Relaxed structures from a DFT study of interstitial Cl in ZrO2 (Pca21)

They can include metastable forms and reference structures, such as a clean host or a free molecule. Learned potentials proposed many of the starting structures, and made any amorphous part.

A periodic cell (ClO64Zr32, charge -5), relaxed in HSE06 with forces of up to 0.20 eV/Å left:
97
Lattice="10.5722 0 0 5.2861 -10.1442 0 5.2861 0 -10.1948" pbc="T T T"
Zr 13.275 -6.423 -10.173
O 14.663 -9.921 -8.994
O 19.948 -9.943 -9.025
O 17.238 -5.25 -8.978
O 12.086 -5.08 -9.001
O 11.553 -7.636 -8.937
O 14.646 -4.911 -8.948
O 9.192 -4.509 -8.869
O 12.028 -0.198 -8.928
O 6.665 -0.118 -8.925
O 8.621 -7.141 -8.491
O 13.994 -2.251 -8.513
O 5.981 -2.857 -8.395
O 11.291 -2.817 -8.388
O 16.58 -7.972 -8.332
O 13.971 -7.268 -8.341
O 8.547 -2.051 -8.324
Zr 10.411 -6.093 -8.028
Zr 13.036 -8.951 -7.689
Zr 18.334 -8.959 -7.697
Zr 15.725 -6.238 -7.712
Zr 13.09 -3.844 -7.694
Zr 10.386 -1.167 -7.696
Zr 7.701 -3.869 -7.639
Zr 5.115 -1.157 -7.626
Cl 10.085 -8.267 -6.833
O 14.059 -0.302 -6.643
O 11.802 -5.236 -6.495
O 14.388 -9.934 -6.425
O 6.506 -5.247 -6.43
O 9.176 -5.042 -6.382
O 14.451 -4.88 -6.43
O 11.644 -0.117 -6.402
O 6.537 -0.242 -6.292
O 12.591 -7.86 -6.021
O 12.489 -2.901 -5.88
O 9.854 -2.246 -5.869
O 7.373 -7.975 -5.799
O 15.227 -7.225 -5.842
O 7.25 -2.912 -5.785
O 4.614 -2.267 -5.83
Zr 13.385 -6.235 -5.18
Zr 10.725 -3.987 -5.176
Zr 15.993 -8.947 -5.146
Zr 5.484 -3.921 -5.122
Zr 13.329 -1.268 -5.087
Zr 8.103 -1.166 -5.111
Zr 8.224 -6.31 -4.992
Zr 11.105 -8.865 -4.684
O 10.227 -6.931 -4.619
O 9.351 -10.005 -3.907
O 14.686 -10.012 -3.896
O 6.754 -5.304 -3.893
O 12.047 -5.212 -3.889
O 14.665 -4.894 -3.893
O 11.985 -0.229 -3.877
O 9.309 -4.754 -3.791
O 6.718 -0.403 -3.675
O 5.988 -8.009 -3.368
O 13.904 -7.198 -3.373
O 11.32 -2.879 -3.374
O 3.377 -2.244 -3.289
O 8.642 -2.215 -3.287
O 5.97 -2.98 -3.25
O 8.456 -7.201 -3.041
Zr 5.132 -6.298 -2.66
Zr 7.789 -9.047 -2.634
O 11.155 -8.204 -2.634
Zr 10.332 -6.306 -2.575
Zr 7.762 -3.916 -2.552
Zr 13.039 -3.913 -2.582
Zr 10.393 -1.25 -2.614
Zr 5.126 -1.21 -2.553
Zr 13.099 -8.906 -2.516
O 14.463 -10.101 -1.352
O 11.757 -5.241 -1.367
O 3.904 -4.87 -1.369
O 9.163 -9.994 -1.33
O 6.499 -5.364 -1.343
O 9.104 -4.959 -1.277
O 1.241 -0.266 -1.332
O 6.529 -0.263 -1.213
O 4.515 -7.458 -1.048
O 7.262 -8.084 -0.893
O 7.207 -2.913 -0.773
O 9.859 -2.289 -0.822
O 1.926 -2.902 -0.749
O 4.53 -2.207 -0.725
O 12.587 -7.975 -0.554
O 9.824 -7.234 -0.586
Zr 5.477 -8.991 -0.143
Zr 10.811 -8.929 -0.087
Zr 5.438 -3.989 -0.054
Zr 8.097 -1.214 -0.054
Zr 13.517 -6.208 -0.016
Zr 10.703 -3.96 -0.046
Zr 2.834 -1.217 -0.011

A periodic cell (ClO64Zr32, charge -5, net moment 2 μB), relaxed in HSE06 with forces of up to 0.22 eV/Å left:
97
Lattice="10.5722 0 0 5.2861 -10.1442 0 5.2861 0 -10.1948" pbc="T T T"
Zr 16.094 -3.871 -10.185
Zr 8.084 -1.142 -10.153
Cl 13.704 -8.258 -9.363
O 9.716 -0.294 -9.169
O 11.965 -5.262 -9.042
O 17.266 -5.252 -8.962
O 9.313 -4.855 -8.972
O 19.947 -9.976 -8.924
O 14.603 -5.045 -8.922
O 12.13 -0.127 -8.944
O 6.688 -0.262 -8.805
O 11.189 -7.895 -8.4
O 8.553 -7.213 -8.377
O 11.297 -2.912 -8.424
O 13.929 -2.267 -8.393
O 16.419 -7.978 -8.338
O 5.96 -2.919 -8.323
O 8.603 -2.266 -8.349
Zr 18.375 -8.957 -7.696
Zr 10.387 -6.199 -7.745
Zr 13.055 -4.006 -7.718
Zr 7.727 -3.917 -7.668
Zr 10.454 -1.28 -7.631
Zr 5.107 -1.19 -7.645
Zr 15.583 -6.304 -7.537
Zr 12.701 -8.83 -7.207
O 13.584 -6.913 -7.157
O 14.4 -9.991 -6.452
O 9.098 -9.992 -6.405
O 6.468 -5.294 -6.423
O 11.734 -5.209 -6.434
O 9.117 -4.895 -6.425
O 11.798 -0.228 -6.425
O 14.481 -4.743 -6.325
O 6.433 -0.291 -6.213
O 17.806 -7.995 -5.926
O 9.912 -7.232 -5.949
O 12.468 -2.877 -5.914
O 7.229 -2.941 -5.802
O 4.582 -2.21 -5.818
O 9.839 -2.226 -5.816
O 15.335 -7.202 -5.584
Zr 16.017 -9.039 -5.182
O 12.562 -8.151 -5.209
Zr 8.091 -6.304 -5.2
Zr 13.397 -1.257 -5.154
Zr 13.471 -6.292 -5.106
Zr 5.45 -3.93 -5.078
Zr 10.752 -3.905 -5.115
Zr 8.075 -1.211 -5.086
Zr 10.623 -8.876 -4.952
O 9.337 -10.118 -3.86
O 14.632 -9.989 -3.875
O 6.739 -5.365 -3.888
O 12.037 -5.241 -3.908
O 9.325 -4.886 -3.913
O 11.98 -0.265 -3.886
O 14.69 -4.973 -3.809
O 6.694 -0.257 -3.75
O 8.765 -7.513 -3.635
O 16.569 -8.077 -3.465
O 3.36 -2.295 -3.359
O 6.013 -2.918 -3.309
O 11.288 -2.902 -3.287
O 8.68 -2.213 -3.288
O 11.205 -8.005 -3.071
O 13.972 -7.263 -3.115
Zr 7.734 -9.007 -2.67
Zr 13.002 -8.957 -2.595
Zr 7.789 -3.996 -2.6
Zr 13.088 -3.96 -2.579
Zr 5.125 -1.234 -2.568
Zr 5.24 -6.47 -2.463
Zr 10.273 -6.211 -2.545
Zr 10.387 -1.208 -2.548
O 9.136 -9.93 -1.354
O 6.432 -5.084 -1.353
O 14.397 -9.962 -1.335
O 6.969 -7.641 -1.294
O 11.84 -5.258 -1.327
O 3.862 -4.901 -1.292
O 1.289 -0.192 -1.301
O 6.477 -0.211 -1.265
O 9.322 -4.516 -1.224
O 9.897 -7.142 -0.825
O 4.51 -2.247 -0.847
O 12.512 -7.992 -0.666
O 1.953 -2.874 -0.725
O 7.21 -2.829 -0.739
O 9.954 -2.062 -0.661
O 4.556 -7.203 -0.608
Zr 8.103 -6.094 -0.381
Zr 13.348 -6.239 -0.052
Zr 5.411 -3.85 -0.052
Zr 5.486 -8.972 -0.012
Zr 10.742 -8.967 -0.037
Zr 8.114 -1.184 -0.026

A periodic cell (ClO64Zr32, charge -4, net moment 1 μB), relaxed in DD-RSH-CAM:
97
Lattice="10.5722 0 0 5.2861 -10.1442 0 5.2861 0 -10.1948" pbc="T T T"
Zr 13.294 -6.404 -10.187
Zr 18.801 -6.214 -10.192
Zr 8.114 -1.226 -10.193
O 19.97 -9.973 -9.002
O 14.673 -9.944 -8.962
O 17.253 -5.243 -8.982
O 12.079 -5.097 -9.015
O 14.655 -4.936 -8.955
O 11.526 -7.693 -8.87
O 9.2 -4.538 -8.866
O 12.037 -0.2 -8.915
O 6.701 -0.116 -8.913
O 8.63 -7.178 -8.51
O 14.002 -2.28 -8.529
O 16.583 -7.969 -8.352
O 13.961 -7.29 -8.364
O 5.997 -2.845 -8.418
O 11.298 -2.817 -8.425
O 8.567 -2.081 -8.348
Zr 10.405 -6.117 -8.029
Zr 13.045 -8.96 -7.66
Zr 18.321 -8.974 -7.67
Zr 15.726 -6.248 -7.714
Zr 13.073 -3.852 -7.705
Zr 10.39 -1.193 -7.674
Zr 7.708 -3.879 -7.647
Zr 5.11 -1.166 -7.605
Cl 10.028 -8.261 -6.777
O 14.04 -0.322 -6.627
O 11.799 -5.232 -6.501
O 14.359 -9.974 -6.399
O 6.478 -5.218 -6.444
O 9.161 -5.059 -6.376
O 14.439 -4.882 -6.444
O 11.615 -0.086 -6.405
O 6.51 -0.24 -6.283
O 12.599 -7.891 -5.929
O 15.211 -7.237 -5.89
O 12.476 -2.883 -5.914
O 9.846 -2.266 -5.885
O 7.344 -7.945 -5.816
O 7.247 -2.897 -5.815
O 4.605 -2.289 -5.849
Zr 13.394 -6.202 -5.205
Zr 10.727 -3.991 -5.173
Zr 15.989 -8.931 -5.134
Zr 5.489 -3.914 -5.127
Zr 13.336 -1.288 -5.07
Zr 8.094 -1.19 -5.096
Zr 8.229 -6.315 -4.981
Zr 11.091 -8.834 -4.673
O 10.233 -6.905 -4.606
O 9.419 -10.005 -3.878
O 14.723 -10.007 -3.871
O 6.78 -5.273 -3.898
O 12.086 -5.177 -3.906
O 14.701 -4.921 -3.902
O 12.029 -0.2 -3.869
O 9.329 -4.747 -3.773
O 6.806 -0.272 -3.672
O 13.904 -7.248 -3.456
O 6.007 -7.966 -3.398
O 11.343 -2.842 -3.407
O 6.009 -2.915 -3.299
O 3.406 -2.253 -3.301
O 8.654 -2.214 -3.312
O 8.473 -7.222 -3.049
O 11.269 -8.125 -2.699
Zr 5.131 -6.299 -2.661
Zr 7.778 -9.034 -2.599
Zr 10.329 -6.299 -2.572
Zr 7.773 -3.907 -2.555
Zr 13.04 -3.896 -2.568
Zr 10.396 -1.252 -2.602
Zr 5.158 -1.208 -2.535
Zr 13.188 -8.846 -2.397
O 6.473 -5.339 -1.368
O 11.722 -5.206 -1.377
O 3.878 -4.898 -1.376
O 14.423 -10.135 -1.313
O 9.133 -10.006 -1.312
O 9.069 -4.984 -1.267
O 1.201 -0.23 -1.314
O 6.496 -0.236 -1.201
O 14.995 -7.553 -1.147
O 7.205 -8.031 -0.897
O 9.837 -2.32 -0.852
O 1.911 -2.874 -0.775
O 7.182 -2.903 -0.798
O 4.523 -2.225 -0.757
O 9.818 -7.273 -0.627
O 12.572 -7.988 -0.546
Zr 5.47 -8.981 -0.093
Zr 5.422 -3.998 -0.06
Zr 10.788 -8.942 -0.039
Zr 10.7 -3.946 -0.029
Zr 8.075 -1.24 -0.026

A periodic cell (ClO64Zr32, charge -5), relaxed in DD-RSH-CAM:
97
Lattice="10.5722 0 0 5.2861 -10.1442 0 5.2861 0 -10.1948" pbc="T T T"
Zr 13.269 -6.429 -10.165
O 19.97 -9.967 -9.023
O 14.689 -9.94 -8.988
O 17.25 -5.238 -8.978
O 12.094 -5.074 -8.997
O 11.556 -7.633 -8.938
O 14.661 -4.922 -8.938
O 12.051 -0.179 -8.922
O 6.693 -0.104 -8.918
O 9.205 -4.518 -8.846
O 8.635 -7.157 -8.506
O 14 -2.267 -8.525
O 16.595 -7.954 -8.351
O 13.983 -7.29 -8.368
O 5.997 -2.837 -8.417
O 11.3 -2.799 -8.415
O 8.559 -2.063 -8.339
Zr 10.417 -6.097 -8.024
Zr 18.336 -8.956 -7.68
Zr 13.048 -8.949 -7.673
Zr 15.723 -6.241 -7.705
Zr 13.085 -3.844 -7.684
Zr 10.392 -1.175 -7.688
Zr 7.705 -3.87 -7.637
Zr 5.11 -1.16 -7.617
Cl 10.077 -8.272 -6.82
O 14.048 -0.312 -6.639
O 11.779 -5.204 -6.493
O 14.372 -9.952 -6.42
O 6.472 -5.216 -6.438
O 9.154 -5.052 -6.363
O 14.421 -4.902 -6.423
O 11.627 -0.087 -6.409
O 6.527 -0.243 -6.283
O 12.58 -7.841 -6.039
O 15.216 -7.246 -5.864
O 12.476 -2.874 -5.9
O 4.604 -2.292 -5.858
O 9.845 -2.255 -5.887
O 7.365 -7.952 -5.816
O 7.244 -2.899 -5.803
Zr 13.386 -6.248 -5.162
Zr 10.722 -3.981 -5.166
Zr 15.989 -8.945 -5.134
Zr 5.483 -3.916 -5.11
Zr 13.339 -1.272 -5.078
Zr 8.092 -1.168 -5.1
Zr 8.241 -6.319 -4.974
Zr 11.106 -8.863 -4.685
O 10.238 -6.928 -4.607
O 9.368 -10.022 -3.888
O 14.705 -10.027 -3.894
O 6.781 -5.292 -3.893
O 12.075 -5.187 -3.895
O 14.698 -4.917 -3.889
O 12.006 -0.218 -3.876
O 9.329 -4.762 -3.769
O 6.726 -0.389 -3.663
O 5.998 -7.993 -3.386
O 13.923 -7.203 -3.376
O 11.333 -2.859 -3.389
O 5.986 -2.965 -3.271
O 3.395 -2.267 -3.313
O 8.652 -2.227 -3.307
O 8.464 -7.223 -3.049
Zr 7.787 -9.051 -2.617
O 11.166 -8.196 -2.649
Zr 5.141 -6.302 -2.644
Zr 10.322 -6.318 -2.564
Zr 13.042 -3.908 -2.569
Zr 10.388 -1.255 -2.603
Zr 13.102 -8.897 -2.518
Zr 7.77 -3.913 -2.544
Zr 5.136 -1.214 -2.544
O 11.724 -5.218 -1.372
O 3.882 -4.882 -1.362
O 14.438 -10.118 -1.348
O 9.14 -10.012 -1.323
O 6.484 -5.34 -1.347
O 9.078 -4.978 -1.263
O 1.217 -0.248 -1.327
O 6.506 -0.25 -1.199
O 4.51 -7.476 -1.056
O 7.24 -8.062 -0.908
O 1.912 -2.883 -0.769
O 7.192 -2.898 -0.79
O 9.844 -2.311 -0.842
O 4.517 -2.224 -0.745
O 12.579 -7.958 -0.573
O 9.808 -7.254 -0.608
Zr 5.475 -8.983 -0.125
Zr 10.814 -8.921 -0.072
Zr 13.516 -6.212 -0.006
Zr 5.431 -3.991 -0.045
Zr 10.696 -3.955 -0.034
Zr 2.834 -1.225 -0.002
Zr 8.086 -1.217 -0.044

A periodic cell (ClO64Zr32, charge -5, net moment 2 μB), relaxed in DD-RSH-CAM with forces of up to 0.11 eV/Å left:
97
Lattice="10.5722 0 0 5.2861 -10.1442 0 5.2861 0 -10.1948" pbc="T T T"
Zr 10.763 -8.969 -10.19
Zr 16.089 -3.874 -10.182
Zr 8.082 -1.141 -10.149
Cl 13.709 -8.258 -9.353
O 9.721 -0.302 -9.164
O 11.981 -5.233 -9.039
O 17.296 -5.225 -8.969
O 9.335 -4.873 -8.967
O 12.142 -0.099 -8.951
O 19.958 -10.003 -8.911
O 14.62 -5.056 -8.907
O 6.7 -0.265 -8.792
O 16.425 -7.956 -8.354
O 11.194 -7.879 -8.401
O 8.561 -7.235 -8.402
O 11.308 -2.886 -8.446
O 8.611 -2.29 -8.379
O 13.937 -2.284 -8.411
O 5.964 -2.909 -8.341
Zr 18.38 -8.956 -7.689
Zr 10.384 -6.206 -7.734
Zr 13.057 -4.004 -7.709
Zr 7.727 -3.914 -7.659
Zr 10.442 -1.284 -7.627
Zr 5.117 -1.192 -7.635
Zr 15.568 -6.313 -7.523
Zr 12.698 -8.828 -7.209
O 13.578 -6.908 -7.144
O 9.074 -10.01 -6.397
O 14.379 -10.01 -6.43
O 6.44 -5.281 -6.425
O 11.704 -5.183 -6.44
O 9.085 -4.921 -6.424
O 11.772 -0.215 -6.426
O 14.463 -4.75 -6.304
O 6.416 -0.274 -6.2
O 9.895 -7.247 -5.961
O 17.797 -7.981 -5.944
O 12.455 -2.857 -5.93
O 7.213 -2.921 -5.828
O 9.822 -2.251 -5.842
O 4.571 -2.221 -5.836
O 15.33 -7.224 -5.592
Zr 16.019 -9.043 -5.161
O 12.544 -8.133 -5.228
Zr 8.084 -6.312 -5.186
Zr 13.485 -6.303 -5.096
Zr 5.444 -3.926 -5.072
Zr 10.749 -3.898 -5.1
Zr 13.399 -1.263 -5.142
Zr 8.067 -1.215 -5.074
Zr 10.62 -8.866 -4.945
O 9.361 -10.133 -3.852
O 14.658 -10.007 -3.867
O 6.761 -5.335 -3.899
O 12.073 -5.216 -3.913
O 9.351 -4.899 -3.907
O 12.009 -0.243 -3.882
O 14.722 -4.993 -3.795
O 6.72 -0.243 -3.737
O 8.774 -7.536 -3.648
O 6.02 -8.052 -3.478
O 3.376 -2.315 -3.377
O 6.029 -2.902 -3.327
O 11.302 -2.88 -3.305
O 8.695 -2.232 -3.309
O 11.214 -7.992 -3.088
O 13.989 -7.285 -3.135
Zr 7.735 -9 -2.647
Zr 13.003 -8.952 -2.574
Zr 7.798 -3.996 -2.595
Zr 13.095 -3.955 -2.566
Zr 5.138 -1.237 -2.557
Zr 5.245 -6.478 -2.453
Zr 10.277 -6.215 -2.537
Zr 10.39 -1.21 -2.532
O 9.119 -9.949 -1.351
O 6.428 -5.077 -1.355
O 14.373 -9.984 -1.33
O 6.965 -7.632 -1.297
O 11.829 -5.248 -1.325
O 3.846 -4.905 -1.284
O 1.271 -0.187 -1.292
O 6.454 -0.194 -1.259
O 9.309 -4.527 -1.202
O 4.504 -2.26 -0.859
O 9.881 -7.157 -0.841
O 7.201 -2.811 -0.764
O 12.496 -7.976 -0.685
O 1.94 -2.859 -0.742
O 9.943 -2.077 -0.676
O 4.548 -7.209 -0.633
Zr 8.097 -6.1 -0.375
Zr 10.738 -8.966 -0.019
Zr 13.351 -6.244 -0.049
Zr 5.415 -3.852 -0.047
Zr 8.11 -1.19 -0.013
